Computed values

r²SCAN+D4 run on cubic calcium difluoride finished: lowest optical phonon at the zone centre (negative if imaginary) = 265.6 cm⁻¹, mean electronic relative permittivity = 2.196, long-wavelength refractive index (mean over directions) = 1.482, birefringence (extraordinary less ordinary index) = 0.000; vs measured: electronic permittivity 2.06, refractive index 1.434 (at 589 nm); CaF2 (Fm-3m): size of the birefringence 0.0025 (evaporated film, from columnar microstructure, optic axis normal to film)